Relaxed structures from a DFT study of Co on Sb's site in Sb2Te3 (R-3m)

They can include metastable forms and reference structures, such as a clean host or a free molecule. Learned potentials proposed many of the starting structures, and made any amorphous part.

A periodic cell (CoSb19Te30), relaxed in r2SCAN+rVV10:
50
Lattice="10.7161 -3.7122 0 -4.2864 2.4748 -10.3073 0 14.8487 0" pbc="T T T"
Te -2.154 6.199 -10.251
Te 2.144 6.163 -10.281
Te 6.432 6.181 -10.261
Te 0.004 9.889 -10.295
Te 2.149 13.831 -10.19
Te 0.208 2.342 -10.14
Te 4.064 2.355 -10.148
Co 2.121 1.211 -8.653
Sb 0.051 12.393 -8.36
Sb 4.263 12.404 -8.376
Sb -2.104 16.105 -8.36
Sb 6.349 1.247 -8.326
Sb -0.008 4.876 -8.318
Sb 4.274 4.896 -8.326
Sb 2.157 8.64 -8.284
Sb 6.449 8.708 -8.258
Sb -2.107 8.659 -8.241
Te 3.892 0.204 -6.983
Te 2.124 3.242 -7.013
Te 0.326 15.026 -7.013
Te -2.173 3.7 -6.614
Te 6.407 3.709 -6.611
Te 0.018 7.394 -6.581
Te 4.267 7.424 -6.605
Te -2.12 11.237 -6.569
Te 2.133 11.174 -6.638
Te 6.405 11.205 -6.617
Te 6.415 -1.205 -3.754
Te 4.285 9.881 -3.688
Te 8.615 9.901 -3.726
Te 2.161 13.619 -3.69
Te 0.063 2.495 -3.606
Te 4.294 2.515 -3.643
Te 8.602 2.457 -3.631
Te 2.128 6.138 -3.603
Te 6.454 6.188 -3.645
Te 0.012 9.864 -3.647
Sb 8.587 -2.481 -2
Sb 2.145 1.236 -1.981
Sb 6.427 1.252 -1.983
Sb 6.428 8.661 -2.018
Sb 0 12.37 -1.973
Sb 4.295 12.382 -2.034
Sb 0.005 5.009 -1.885
Sb 4.27 4.963 -1.88
Sb 8.568 4.965 -1.898
Sb 2.128 8.685 -1.911
Te -0.006 0.022 -0.032
Te 8.566 7.434 -0.004
Te 2.139 11.156 -0.013

A periodic cell (CoSb19Te30, net moment 2 μB), relaxed in r2SCAN+rVV10 with forces of up to 0.12 eV/Å left:
50
Lattice="10.7161 -3.7122 0 -4.2864 2.4748 -10.3073 0 14.8487 0" pbc="T T T"
Te -2.154 6.193 -10.27
Te 2.145 6.161 -10.3
Te 6.424 6.188 -10.274
Te 2.161 13.705 -10.293
Te 4.102 2.37 -10.157
Te 0.219 2.337 -10.113
Co 2.129 1.266 -8.553
Sb 0.048 12.387 -8.374
Sb 4.262 12.399 -8.389
Sb -2.082 16.092 -8.355
Sb 6.337 1.246 -8.337
Sb -0.008 4.894 -8.258
Sb 2.138 8.644 -8.289
Sb -2.148 8.67 -8.26
Sb 6.442 8.714 -8.275
Sb 4.233 4.922 -8.246
Te 3.929 0.179 -6.96
Te 0.284 14.969 -6.975
Te 2.108 3.463 -6.856
Te -2.158 3.682 -6.6
Te 6.395 3.716 -6.592
Te -0.016 7.422 -6.576
Te 4.257 7.447 -6.579
Te -2.132 11.22 -6.589
Te 2.132 11.16 -6.648
Te 6.399 11.194 -6.627
Te 6.423 -1.221 -3.755
Te 4.294 2.485 -3.666
Te 6.445 6.154 -3.671
Te 0.013 9.861 -3.671
Te 4.293 9.882 -3.7
Te 8.629 9.909 -3.74
Te 2.176 13.61 -3.698
Te 8.602 2.433 -3.65
Te 0.066 2.498 -3.608
Te 2.13 6.142 -3.615
Sb 8.588 -2.484 -1.98
Sb 2.16 1.249 -1.989
Sb 6.433 1.25 -2.005
Sb 6.448 8.706 -1.995
Sb 0.01 12.373 -2.013
Sb 4.309 12.38 -2.029
Sb 0.015 4.998 -1.87
Sb 4.293 4.97 -1.91
Sb 8.552 4.96 -1.939
Sb 2.13 8.659 -1.937
Te -0.006 0.016 -0.033
Te 4.288 7.405 -0.003
Te 8.569 7.424 -0.021
Te 2.134 11.145 -0.011

A periodic cell (CoSb19Te30, net moment 4 μB), relaxed in r2SCAN+rVV10:
50
Lattice="10.7161 -3.7122 0 -4.2864 2.4748 -10.3073 0 14.8487 0" pbc="T T T"
Te -2.152 6.193 -10.278
Te 2.145 6.169 -10.29
Te 6.43 6.192 -10.277
Te 0.006 9.887 -10.306
Te 2.16 13.719 -10.278
Te 0.121 2.385 -10.21
Te 4.157 2.412 -10.206
Co 2.128 1.241 -8.502
Sb 0.037 12.416 -8.359
Sb 4.264 12.415 -8.356
Sb -2.107 16.079 -8.356
Sb 6.36 1.233 -8.314
Sb 0.004 4.885 -8.287
Sb 4.241 4.913 -8.271
Sb 2.138 8.649 -8.295
Sb -2.149 8.668 -8.273
Sb 6.442 8.687 -8.291
Te 4.063 0.124 -6.861
Te 2.113 3.455 -6.856
Te 0.167 14.937 -6.872
Te -2.167 3.693 -6.617
Te 6.408 3.714 -6.592
Te -0.007 7.42 -6.596
Te 4.257 7.444 -6.601
Te -2.14 11.198 -6.602
Te 2.126 11.183 -6.639
Te 6.406 11.178 -6.638
Te 6.425 -1.227 -3.753
Te 8.597 2.446 -3.659
Te 4.302 2.486 -3.655
Te 6.443 6.17 -3.667
Te 0.022 9.863 -3.679
Te 4.296 9.883 -3.704
Te 8.623 9.909 -3.729
Te 2.175 13.616 -3.703
Te 0.052 2.512 -3.626
Te 2.132 6.155 -3.609
Sb 8.597 -2.465 -2.01
Sb 2.182 1.238 -1.953
Sb 6.434 1.247 -2.013
Sb 8.558 4.967 -1.953
Sb 6.45 8.698 -1.993
Sb 0.012 12.379 -2.007
Sb 4.31 12.377 -2.038
Sb -0.02 4.957 -1.873
Sb 4.283 4.978 -1.916
Sb 2.13 8.649 -1.943
Te -0.006 0.018 -0.029
Te 8.569 7.428 -0.018
Te 2.135 11.147 -0.008

A periodic cell (CoSb19Te30, charge -2, net moment 2 μB), relaxed in r2SCAN+rVV10 with forces of up to 0.23 eV/Å left:
50
Lattice="10.7161 -3.7122 0 -4.2864 2.4748 -10.3073 0 14.8487 0" pbc="T T T"
Te -2.148 6.197 -10.28
Te 2.149 6.176 -10.301
Te 6.422 6.186 -10.289
Te 2.151 13.746 -10.265
Te 0.111 2.402 -10.221
Te 4.145 2.399 -10.195
Co 2.139 1.224 -8.436
Sb 0.043 12.434 -8.366
Sb 4.282 12.428 -8.354
Sb 6.359 1.215 -8.306
Sb 0.026 4.883 -8.293
Sb 4.235 4.899 -8.29
Sb -2.145 8.666 -8.287
Sb 2.149 8.654 -8.324
Sb 6.445 8.682 -8.32
Sb -2.078 16.065 -8.348
Te 4.065 0.114 -6.875
Te 2.117 3.43 -6.893
Te 0.172 14.942 -6.903
Te 6.409 11.167 -6.655
Te -2.151 3.693 -6.623
Te 6.399 3.708 -6.603
Te -0.004 7.429 -6.613
Te 4.246 7.436 -6.634
Te -2.151 11.197 -6.623
Te 2.128 11.185 -6.649
Te 6.428 -1.225 -3.736
Te 8.598 2.442 -3.657
Te 6.442 6.188 -3.655
Te 0.022 9.878 -3.683
Te 4.291 9.897 -3.677
Te 8.613 9.933 -3.715
Te 2.166 13.644 -3.683
Te 0.062 2.502 -3.608
Te 4.319 2.471 -3.646
Te 2.118 6.121 -3.612
Sb 8.611 -2.46 -1.985
Sb 6.451 1.235 -1.982
Sb 8.539 4.964 -1.951
Sb -0.003 12.391 -2.018
Sb 4.301 12.391 -2.017
Sb 2.224 1.229 -1.894
Sb -0.055 4.914 -1.859
Sb 4.271 4.976 -1.93
Sb 2.108 8.633 -1.946
Sb 6.431 8.755 -1.947
Te -0.003 0.015 -0.04
Te 4.29 7.425 -0.013
Te 8.566 7.429 -0.03
Te 2.132 11.143 -0.022

A periodic cell (CoSb19Te30, charge -1, net moment 1 μB), relaxed in r2SCAN+rVV10 with forces of up to 0.12 eV/Å left:
50
Lattice="10.7161 -3.7122 0 -4.2864 2.4748 -10.3073 0 14.8487 0" pbc="T T T"
Te -2.148 6.186 -10.266
Te 2.152 6.167 -10.299
Te 6.425 6.182 -10.283
Te 2.154 13.741 -10.286
Te 4.116 2.378 -10.17
Te 0.216 2.345 -10.134
Co 2.113 1.236 -8.599
Sb 0.041 12.404 -8.366
Sb 4.253 12.413 -8.398
Sb -2.079 16.089 -8.363
Sb 6.336 1.25 -8.344
Sb 0.016 4.874 -8.283
Sb 4.242 4.911 -8.269
Sb 2.144 8.647 -8.304
Sb -2.126 8.662 -8.269
Sb 6.439 8.708 -8.291
Te 3.903 0.2 -6.986
Te 0.257 14.973 -6.97
Te 2.117 3.389 -6.914
Te 2.13 11.172 -6.654
Te -2.152 3.685 -6.619
Te 6.406 3.709 -6.608
Te 0.002 7.425 -6.592
Te 4.249 7.438 -6.602
Te -2.135 11.222 -6.603
Te 6.397 11.196 -6.65
Te 6.416 -1.218 -3.754
Te 6.45 6.161 -3.662
Te 0.022 9.868 -3.67
Te 4.293 9.88 -3.696
Te 8.625 9.932 -3.732
Te 2.161 13.621 -3.697
Te 8.617 2.434 -3.65
Te 0.08 2.496 -3.613
Te 4.309 2.485 -3.649
Te 2.136 6.126 -3.618
Sb 8.578 -2.484 -1.974
Sb 2.156 1.247 -1.983
Sb 6.439 1.244 -1.993
Sb 6.438 8.712 -1.996
Sb -0.005 12.378 -2.007
Sb 4.293 12.377 -2.029
Sb 0 4.977 -1.876
Sb 4.284 4.971 -1.903
Sb 8.556 4.959 -1.932
Sb 2.12 8.654 -1.936
Te -0.007 0.019 -0.042
Te 4.294 7.42 -0.007
Te 8.565 7.431 -0.028
Te 2.133 11.145 -0.024

A periodic cell (CoSb19Te30, charge -1, net moment 3 μB), relaxed in r2SCAN+rVV10 with forces of up to 0.11 eV/Å left:
50
Lattice="10.7161 -3.7122 0 -4.2864 2.4748 -10.3073 0 14.8487 0" pbc="T T T"
Te -2.148 6.193 -10.276
Te 2.153 6.175 -10.297
Te 6.426 6.184 -10.281
Te 2.15 13.739 -10.256
Te 0.103 2.409 -10.221
Te 4.172 2.417 -10.223
Co 2.126 1.224 -8.44
Sb 0.045 12.413 -8.373
Sb 4.278 12.397 -8.371
Sb -2.091 16.075 -8.362
Sb 6.361 1.228 -8.318
Sb -0.01 4.895 -8.302
Sb 4.258 4.908 -8.299
Sb -2.146 8.673 -8.278
Sb 2.147 8.651 -8.314
Sb 6.446 8.675 -8.308
Te 4.078 0.1 -6.866
Te 2.117 3.457 -6.886
Te 0.137 14.925 -6.87
Te 6.404 11.176 -6.657
Te -2.169 3.699 -6.617
Te 6.406 3.712 -6.601
Te -0.004 7.422 -6.61
Te 4.257 7.429 -6.625
Te -2.143 11.196 -6.611
Te 2.126 11.174 -6.646
Te 6.43 -1.219 -3.741
Te 6.451 6.186 -3.655
Te 0.024 9.874 -3.682
Te 4.291 9.893 -3.688
Te 8.615 9.923 -3.711
Te 2.164 13.625 -3.69
Te 8.597 2.449 -3.647
Te 0.055 2.502 -3.615
Te 4.317 2.49 -3.643
Te 2.136 6.136 -3.611
Sb 8.605 -2.461 -1.992
Sb 6.44 1.239 -1.984
Sb 2.124 8.646 -1.954
Sb 6.44 8.716 -1.974
Sb 0.002 12.377 -2.01
Sb 4.302 12.391 -2.025
Sb 2.197 1.236 -1.931
Sb -0.036 4.946 -1.867
Sb 4.278 4.977 -1.916
Sb 8.555 4.965 -1.94
Te -0.006 0.016 -0.038
Te 4.286 7.423 -0.002
Te 8.568 7.427 -0.018
Te 2.128 11.142 -0.012

A periodic cell (CoSb19Te30, charge +1, net moment 3 μB), relaxed in r2SCAN+rVV10 with forces of up to 0.14 eV/Å left:
50
Lattice="10.7161 -3.7122 0 -4.2864 2.4748 -10.3073 0 14.8487 0" pbc="T T T"
Te -2.145 6.198 -10.29
Te 2.143 6.161 -10.297
Te 6.433 6.201 -10.296
Te 0.174 2.348 -10.164
Te 4.131 2.392 -10.161
Co 2.13 1.285 -8.507
Sb 4.261 12.414 -8.371
Sb 6.347 1.238 -8.311
Sb 0.008 4.887 -8.258
Sb 2.133 8.649 -8.293
Sb -2.152 8.661 -8.285
Sb 6.429 8.706 -8.278
Sb 0.018 12.409 -8.34
Sb -2.09 16.091 -8.34
Sb 4.233 4.918 -8.241
Te 4.033 0.131 -6.877
Te 0.213 14.949 -6.878
Te 2.108 3.54 -6.76
Te -2.16 3.685 -6.586
Te 6.407 3.728 -6.571
Te -0.017 7.431 -6.584
Te 4.259 7.458 -6.573
Te -2.149 11.2 -6.594
Te 2.126 11.187 -6.632
Te 6.412 11.18 -6.617
Te 6.425 -1.24 -3.761
Te 8.595 2.432 -3.668
Te 4.308 2.472 -3.686
Te 6.44 6.142 -3.702
Te 0.016 9.865 -3.683
Te 4.293 9.877 -3.73
Te 8.623 9.894 -3.748
Te 2.177 13.612 -3.72
Te 0.06 2.489 -3.639
Te 2.128 6.174 -3.62
Sb 4.31 12.367 -2.055
Sb 8.587 -2.486 -2.006
Sb 2.167 1.248 -1.993
Sb 6.429 1.244 -2.035
Sb 8.551 4.957 -1.963
Sb 6.452 8.695 -2.007
Sb 0.01 12.372 -2.004
Sb -0.001 4.972 -1.873
Sb 4.293 4.972 -1.925
Sb 2.129 8.664 -1.933
Te 0.002 0.025 -0.029
Te 4.295 7.403 -0.009
Te 8.563 7.426 -0.028
Te 2.133 11.16 -0.01
Te 6.455 11.186 -0.018

A periodic cell (CoSb19Te30, charge +1, net moment 5 μB), relaxed in r2SCAN+rVV10:
50
Lattice="10.7161 -3.7122 0 -4.2864 2.4748 -10.3073 0 14.8487 0" pbc="T T T"
Te -2.148 6.195 -10.286
Te 2.143 6.174 -10.293
Te 6.427 6.194 -10.281
Te 2.166 13.754 -10.253
Te 0.117 2.384 -10.221
Te 4.145 2.406 -10.192
Co 2.149 1.21 -8.544
Sb 6.367 1.229 -8.307
Sb 0.009 4.875 -8.303
Sb 4.253 4.908 -8.289
Sb 2.13 8.642 -8.295
Sb -2.141 8.659 -8.286
Sb 6.433 8.692 -8.285
Sb 0.031 12.416 -8.34
Sb 4.271 12.408 -8.342
Sb -2.11 16.082 -8.335
Te 4.069 0.115 -6.855
Te 2.119 3.42 -6.88
Te 0.174 14.941 -6.859
Te -2.166 3.698 -6.617
Te 6.412 3.72 -6.594
Te -0.025 7.408 -6.606
Te 4.236 7.408 -6.597
Te -2.149 11.18 -6.611
Te 2.116 11.178 -6.632
Te 6.4 11.172 -6.625
Te 6.45 -1.222 -3.758
Te 4.325 2.484 -3.662
Te 8.598 2.457 -3.657
Te 6.442 6.198 -3.663
Te 0.013 9.88 -3.674
Te 4.278 9.886 -3.704
Te 8.632 9.938 -3.727
Te 2.192 13.619 -3.709
Te 0.071 2.523 -3.631
Te 2.09 6.151 -3.591
Sb 8.602 -2.467 -2.012
Sb 2.188 1.22 -1.951
Sb 6.433 1.245 -2.017
Sb 6.444 8.697 -2.014
Sb 0.011 12.384 -2.005
Sb 4.314 12.382 -2.043
Sb -0.036 4.949 -1.862
Sb 4.276 4.97 -1.908
Sb 8.557 4.979 -1.948
Sb 2.116 8.663 -1.929
Te 0.001 0.022 -0.023
Te 4.307 7.429 -0.005
Te 8.571 7.433 -0.019
Te 2.136 11.154 -0.015

A periodic cell (CoSb19Te30, charge +1, net moment 1 μB), relaxed in r2SCAN+rVV10:
50
Lattice="10.7161 -3.7122 0 -4.2864 2.4748 -10.3073 0 14.8487 0" pbc="T T T"
Te -2.159 6.199 -10.258
Te 2.14 6.16 -10.284
Te 6.426 6.194 -10.26
Te 0.004 9.881 -10.294
Te 2.158 13.834 -10.169
Te 0.208 2.332 -10.131
Te 4.06 2.357 -10.149
Co 2.122 1.207 -8.644
Sb 0.05 12.387 -8.357
Sb 4.263 12.398 -8.367
Sb -2.115 16.105 -8.351
Sb 6.345 1.243 -8.324
Sb -0.02 4.871 -8.321
Sb 4.264 4.899 -8.31
Sb 2.145 8.635 -8.271
Sb -2.117 8.658 -8.241
Sb 6.45 8.715 -8.247
Te 3.902 0.19 -6.981
Te 2.113 3.244 -7.013
Te 0.336 15.021 -7.008
Te -2.176 3.697 -6.613
Te 6.401 3.718 -6.602
Te 0.002 7.397 -6.573
Te 4.263 7.435 -6.587
Te -2.12 11.234 -6.561
Te 2.13 11.168 -6.63
Te 6.415 11.202 -6.592
Te 6.413 -1.209 -3.759
Te 4.284 2.52 -3.654
Te 6.449 6.185 -3.656
Te 0.014 9.862 -3.653
Te 4.293 9.876 -3.706
Te 8.633 9.888 -3.745
Te 2.186 13.608 -3.701
Te 0.052 2.507 -3.614
Te 8.591 2.46 -3.639
Te 2.12 6.16 -3.603
Sb 8.589 -2.469 -2.011
Sb 2.15 1.245 -1.998
Sb 6.421 1.26 -1.993
Sb 6.453 8.647 -2.044
Sb 0.016 12.368 -1.982
Sb 4.313 12.377 -2.042
Sb 0.008 5.023 -1.889
Sb 4.268 4.963 -1.884
Sb 8.576 4.969 -1.909
Sb 2.141 8.685 -1.907
Te -0.009 0.026 -0.027
Te 8.568 7.432 -0.005
Te 2.137 11.154 -0.002

A periodic cell (CoSb37Te57), relaxed in r2SCAN+rVV10:
95
Lattice="-4.2864 9.8991 -10.3073 -15.0026 3.7122 0 -4.2864 12.3739 10.3073" pbc="T T T"
Te -4.29 9.899 -10.295
Sb -17.16 12.354 -8.334
Sb -12.877 12.366 -8.339
Sb -8.587 12.356 -8.343
Te -4.291 7.405 -6.663
Te -15.001 11.121 -6.662
Te -10.714 11.122 -6.661
Te -6.437 11.131 -6.663
Te -17.148 14.841 -6.657
Te -12.841 14.854 -6.672
Te -8.578 14.852 -6.675
Te -17.142 9.884 -3.658
Te -4.294 9.893 -3.659
Te -12.851 17.305 -3.688
Te -10.712 6.175 -3.648
Te -6.424 6.179 -3.632
Te -12.849 9.893 -3.638
Te -8.559 9.891 -3.638
Te -15 13.597 -3.643
Te -10.682 13.596 -3.615
Te -6.429 13.608 -3.647
Te -17.152 17.301 -3.638
Te -8.565 17.319 -3.633
Sb -12.849 4.947 -1.968
Sb -4.271 4.948 -1.972
Sb -14.978 8.649 -1.962
Sb -10.701 8.655 -1.957
Sb -6.412 8.662 -1.957
Sb -17.13 12.35 -1.995
Sb -8.579 12.384 -1.995
Sb -19.296 16.088 -1.976
Sb -15.003 16.07 -1.981
Sb -12.851 19.806 -1.961
Sb -8.56 19.8 -1.961
Sb -8.566 4.944 -1.95
Sb -12.854 12.348 -1.913
Sb -10.69 16.1 -1.911
Sb -6.42 16.097 -1.944
Sb -17.143 19.8 -1.949
Te -10.718 3.704 0.008
Te -6.427 3.705 -0.011
Te -2.145 3.701 -0.011
Te -12.857 7.414 -0.004
Te -8.57 7.417 -0.008
Te -15.006 11.117 -0.025
Te -10.712 11.129 -0.012
Te -12.857 14.833 0.005
Te -8.58 14.824 0.001
Te -19.291 18.543 -0.01
Te -10.721 18.548 0.018
Te -15.008 18.553 -0.007
Te -21.438 22.259 0.014
Te -17.154 22.26 0.002
Te -12.871 22.258 0.007
Te -4.292 7.67 0.145
Te -17.339 14.719 0.118
Te -6.198 10.982 0.163
Co -4.284 9.879 1.64
Sb -6.412 6.195 1.92
Sb -17.207 9.919 1.926
Sb -8.54 9.892 1.927
Sb -6.423 13.521 1.936
Sb -15.064 13.596 1.941
Sb -17.178 17.262 1.932
Sb -15.021 6.188 1.97
Sb -10.722 6.181 1.977
Sb -12.877 9.883 1.984
Sb -10.746 13.578 1.985
Sb -12.886 17.296 1.971
Sb -8.578 17.28 1.977
Sb -19.319 20.988 1.987
Sb -15.038 20.999 1.979
Sb -10.738 21.014 1.97
Te -6.081 8.844 3.294
Te -17.518 12.568 3.271
Te -19.292 15.633 3.262
Te -15.028 8.697 3.64
Te -10.699 8.659 3.635
Te -8.562 12.348 3.641
Te -15.031 16.054 3.632
Te -12.895 12.351 3.661
Te -6.415 16.036 3.657
Te -10.733 16.069 3.656
Te -17.172 19.752 3.662
Te -12.871 19.777 3.653
Te -15.022 11.141 6.675
Te -10.715 11.137 6.659
Te -6.423 11.141 6.668
Te -17.16 14.835 6.665
Te -12.868 14.842 6.666
Te -8.581 14.893 6.702
Te -19.295 18.525 6.659
Sb -15.002 13.62 8.353
Sb -10.737 13.604 8.375
Sb -6.406 13.61 8.375

A periodic cell (CoSb37Te57, charge -2, net moment 2 μB), relaxed in r2SCAN+rVV10:
95
Lattice="-4.2864 9.8991 -10.3073 -15.0026 3.7122 0 -4.2864 12.3739 10.3073" pbc="T T T"
Sb -8.579 12.347 -8.365
Sb -17.162 12.368 -8.358
Sb -12.869 12.368 -8.344
Te -4.288 7.411 -6.673
Te -14.999 11.14 -6.662
Te -10.704 11.129 -6.669
Te -6.434 11.13 -6.681
Te -17.145 14.844 -6.667
Te -12.849 14.851 -6.659
Te -8.572 14.868 -6.654
Te -10.699 6.184 -3.651
Te -12.842 9.903 -3.65
Te -12.856 17.309 -3.692
Te -8.552 17.322 -3.65
Te -6.397 6.202 -3.614
Te -17.146 9.909 -3.625
Te -8.542 9.912 -3.621
Te -4.278 9.912 -3.636
Te -15.014 13.611 -3.628
Te -10.67 13.587 -3.626
Te -6.421 13.612 -3.618
Te -17.152 17.31 -3.62
Sb -12.84 4.953 -1.977
Sb -8.527 4.974 -1.953
Sb -14.965 8.667 -1.965
Sb -10.671 8.673 -1.965
Sb -10.72 16.053 -1.971
Sb -12.861 19.749 -2.011
Sb -17.118 19.823 -1.975
Sb -8.582 19.798 -1.991
Sb -4.253 5.071 -1.853
Sb -6.377 8.693 -1.915
Sb -8.473 12.335 -1.86
Sb -17.11 12.379 -1.94
Sb -12.797 12.374 -1.947
Sb -15.065 16.036 -1.896
Sb -19.279 16.092 -1.934
Sb -6.418 16.096 -1.949
Te -14.997 3.713 0.004
Te -10.709 3.711 0.006
Te -6.429 3.705 -0.016
Te -2.129 3.712 -0.005
Te -12.847 7.419 -0.003
Te -8.567 7.425 -0.004
Te -14.987 11.123 -0.008
Te -10.71 11.132 -0.021
Te -12.837 14.833 -0.007
Te -8.57 14.848 -0.007
Te -19.276 18.569 0.007
Te -14.994 18.573 -0.013
Te -10.711 18.552 0.001
Te -21.427 22.276 0.007
Te -17.141 22.272 0.006
Te -12.857 22.269 0.006
Te -4.286 7.568 0.083
Te -6.306 11.066 0.066
Te -17.232 14.789 0.059
Sb -12.897 17.297 1.942
Sb -10.736 20.998 1.931
Sb -15.017 6.178 1.951
Sb -10.713 6.177 1.961
Sb -6.423 6.229 2
Sb -17.172 9.949 1.989
Sb -12.861 9.881 1.971
Sb -8.519 9.879 1.998
Co -4.3 9.872 2.033
Sb -15.07 13.566 1.985
Sb -10.73 13.585 1.961
Sb -6.389 13.56 1.983
Sb -17.207 17.279 1.987
Sb -8.586 17.296 1.953
Sb -19.307 21.024 1.958
Sb -15.035 21.005 1.957
Te -17.355 12.484 3.437
Te -19.285 15.822 3.422
Te -6.244 8.758 3.474
Te -14.999 8.684 3.642
Te -10.691 8.658 3.639
Te -15.014 16.059 3.641
Te -10.721 16.07 3.63
Te -6.416 16.06 3.644
Te -12.861 19.775 3.63
Te -12.86 12.358 3.65
Te -8.546 12.358 3.657
Te -17.158 19.779 3.654
Te -10.705 11.134 6.648
Te -15.002 11.151 6.665
Te -6.421 11.152 6.656
Te -17.138 14.845 6.659
Te -12.845 14.853 6.668
Te -8.559 14.898 6.697
Te -19.279 18.547 6.66
Sb -14.982 13.621 8.342
Sb -10.666 13.661 8.349
Sb -6.428 13.65 8.358

A periodic cell (CoSb37Te57, charge -1, net moment 3 μB), relaxed in r2SCAN+rVV10:
95
Lattice="-4.2864 9.8991 -10.3073 -15.0026 3.7122 0 -4.2864 12.3739 10.3073" pbc="T T T"
Sb -8.576 12.37 -8.354
Sb -17.151 12.366 -8.345
Sb -12.858 12.374 -8.349
Te -4.281 7.416 -6.661
Te -14.989 11.138 -6.666
Te -10.705 11.138 -6.663
Te -6.427 11.143 -6.667
Te -17.138 14.853 -6.669
Te -12.839 14.854 -6.675
Te -8.569 14.862 -6.667
Te -10.714 6.184 -3.656
Te -12.85 9.906 -3.661
Te -4.286 9.903 -3.66
Te -12.865 17.311 -3.674
Te -8.553 17.329 -3.653
Te -6.407 6.193 -3.644
Te -17.148 9.905 -3.65
Te -8.556 9.909 -3.646
Te -15.008 13.615 -3.641
Te -10.671 13.6 -3.632
Te -6.426 13.615 -3.635
Te -17.148 17.31 -3.626
Sb -12.852 4.953 -1.978
Sb -8.548 4.957 -1.971
Sb -14.982 8.669 -1.976
Sb -10.693 8.673 -1.975
Sb -6.403 8.677 -1.956
Sb -17.128 12.375 -1.967
Sb -12.829 12.382 -1.961
Sb -19.288 16.087 -1.957
Sb -10.71 16.091 -1.966
Sb -6.421 16.096 -1.953
Sb -17.138 19.808 -1.954
Sb -12.852 19.784 -1.981
Sb -8.564 19.803 -1.968
Sb -4.266 5.012 -1.919
Sb -8.521 12.358 -1.921
Sb -15.039 16.06 -1.917
Te -14.998 3.715 0.004
Te -10.709 3.709 -0.008
Te -6.426 3.708 -0.018
Te -2.136 3.714 -0.014
Te -12.852 7.424 -0.014
Te -8.568 7.423 -0.017
Te -14.995 11.132 -0.021
Te -10.712 11.135 -0.017
Te -12.842 14.837 0.001
Te -8.573 14.842 -0.001
Te -19.284 18.554 -0.001
Te -15.001 18.569 0.003
Te -10.714 18.556 0.009
Te -21.428 22.272 0.008
Te -17.142 22.269 0.002
Te -12.859 22.267 0.005
Te -4.288 7.564 0.064
Te -6.305 11.052 0.074
Te -17.242 14.787 0.062
Sb -17.176 9.932 1.941
Co -4.304 9.886 1.883
Sb -15.01 6.192 1.957
Sb -10.712 6.182 1.957
Sb -6.413 6.214 1.952
Sb -12.863 9.891 1.963
Sb -8.533 9.886 1.953
Sb -6.415 13.548 1.962
Sb -15.057 13.587 1.963
Sb -10.728 13.585 1.973
Sb -17.182 17.279 1.971
Sb -12.881 17.302 1.963
Sb -8.573 17.297 1.968
Sb -19.298 21.012 1.97
Sb -15.021 21.016 1.971
Sb -10.723 21.021 1.959
Te -6.267 8.74 3.448
Te -17.346 12.479 3.407
Te -19.287 15.84 3.409
Te -15.01 8.687 3.63
Te -10.699 8.663 3.625
Te -10.717 16.072 3.647
Te -6.417 16.053 3.646
Te -12.855 19.788 3.648
Te -12.871 12.36 3.652
Te -8.557 12.351 3.654
Te -15.016 16.06 3.651
Te -17.153 19.776 3.659
Te -19.291 18.553 6.649
Te -15.004 11.135 6.667
Te -10.713 11.129 6.651
Te -6.418 11.151 6.662
Te -17.149 14.84 6.656
Te -12.856 14.841 6.657
Te -8.566 14.89 6.684
Sb -14.994 13.616 8.341
Sb -10.694 13.621 8.342
Sb -6.422 13.631 8.348
